Task: estimate the PBEsol result for orthorhombic GeS₂ [Fdd2] (strained +4.5% in shear between [001] and [010]).
Answer: static k value 7.0

Task: estimate the PBEsol result for tetragonal LiCdPS₄ [I4̄] (at the lattice parameters of LiCdPSe₄).
Answer: static k value 8.9

Q: What does PBEsol+U give for LiAg3TiSeS3 [R3m]?
A: The static k value is 16.7.

Q: What does PBEsol give for rhombohedral InGaSc₂N₄ [R3m]?
A: The static k value is 12.8.

Q: What does r2SCAN+D3(BJ) give for trigonal Cs₂KYNb₂O₈ [P3m1]?
A: The static k value is 10.3.

Q: What does r2SCAN+D3(BJ) give for tetragonal BaMgBiF [P4/nmm] ((001) biaxial strain, ε_∥ = +2%, ε_⊥ = 0)?
A: The static k value is 16.5.

Task: estimate the PBEsol result for tetragonal Ca₂HFCl₂ [P4̄m2].
Answer: static k value 10.5

Task: estimate the r2SCAN result for monoclinic Tl₂Ti₂O₇ [C2/m].
Answer: static k value 16.9

Q: What does N12 give for trigonal Ba₂CaTe₃ [P3̄m1]?
A: The static k value is 14.1.

Task: estimate the r2SCAN result for orthorhombic LaYO₃ [Pnma].
Answer: static k value 39.4
Experimentally, LaYO3 (Pnma) has a static permittivity of 29 (film, La2O3 and Y2O3 combined 1:1).

Q: What does LDA give for LiAuS [Cmcm]?
A: The static k value is 14.9.

Task: estimate the PBEsol result for monoclinic KRbTl₂O₂ [Cm] ((010) biaxial strain, ε = -0.8%).
Answer: static k value 10.3

Q: What does r2SCAN give for orthorhombic Sr₂OI₂ [Ibam]?
A: The static k value is 10.1.

Task: estimate the PBEsol result for CsCuS [Cmcm] (+2.4% uniaxial strain along [010], other dimensions held).
Answer: static k value 8.5

Task: estimate the r2SCAN+D3(BJ) result for monoclinic CaHfSi₂O₇ [C2].
Answer: static k value 10.8

Task: estimate the PBEsol result for rhombohedral Mg₃Zn₄S₅Se₂ [R3m].
Answer: static k value 8.4

Task: estimate the PBEsol result for vacancy-ordered double perovskite Cs₂SnBr₆ [Fm3̄m] (remark: doubtful).
Answer: static k value 6.9

Q: What does LDA give for CaSiF6 [Fm-3m]?
A: The static k value is 4.3.

Task: estimate the PBEsol result for tetragonal Rb₂HgGeSe₄ [I4̄2m] ((100) biaxial strain, ε_∥ = -1.5%, ε_⊥ = 0).
Answer: static k value 10.2

Q: What does r2SCAN give for RbKAuAs [Ama2] (remark: doubtful)?
A: The static k value is 11.7.

Task: estimate the PBEsol result for hexagonal BiTeF [P6₃mc] ((0001) biaxial strain, ε = +2%).
Answer: static k value 40.1

Task: estimate the PBEsol result for monoclinic SrIn₂O₄ [P2₁].
Answer: static k value 12.9
In experiments on SrIn2O4 (Pnma), the static permittivity is 11.2 (polycrystal, infrared reflectivity).

Q: What does PBEsol give for ZnIn2Te4 [P-42m] (remark: doubtful)?
A: The static k value is 13.9.

Task: estimate the PBEsol result for monoclinic BaAgBr₃ [C2/m].
Answer: static k value 7.8

Q: What does AM05 give for cubic B₄AsP₃ [P4̄3m] (remark: doubtful)?
A: The static k value is 9.6.

Task: estimate the r2SCAN result for zinc-blende ZnTe (strained +2.25% in shear between [001] and [110]).
Answer: static k value 10.5
In experiments on unstrained ZnTe (F-43m), the static permittivity is 9.7.

Q: What does r2SCAN give for Be4Si3CN8 [C2] (-2.4% uniaxial strain along [001])?
A: The static k value is 8.5.

Q: What does PBEsol give for hexagonal BaCaSe₂ [P6₃/mmc]?
A: The static k value is 12.0.

Task: estimate the r2SCAN+D3(BJ)-ATM result for monoclinic In₂Ti₂O₇ [C2/m].
Answer: static k value 13.2

Task: estimate the r2SCAN result for rhombohedral KAgF₆ [R3̄m] (at 4.5 GPa).
Answer: static k value 4.7

Task: estimate the PBEsol result for ZnTiF6 [R-3].
Answer: static k value 9.0

Task: estimate the r2SCAN result for tetragonal Cs₂SnCl₅I [I4mm] (at the lattice parameters of Cs₂GeCl₅I).
Answer: static k value 6.3